{"formula": "chalcopyrite CGSe", "sg": "I-42d, no. 122", "xc": "PET-OMAD-S (machine-learned potential)", "V/N [A^3/atom]": 21.5, "observed": "volume 21.76 Å³/atom (293 K, diffraction)"}